formula & method & shear modulus (Hill average) [GPa] & Young's modulus (Hill average) [GPa] & elastic constant C11 [GPa] & elastic constant C12 [GPa] & elastic constant C44 [GPa] & Poisson's ratio (Hill average) & experiment \\
\hline
fluorite-type Al$_{2}$Cu & PET-OMat-S (machine-learned potential) & 42.30 & 110.5 & 144.2 & 70.57 & 46.44 & 0.306 & Al2Cu (I4/mcm): shear modulus 41.4 GPa (4.2 K, ultrasonic pulse-echo), Young's modulus 110 GPa, Poisson's ratio 0.34 \\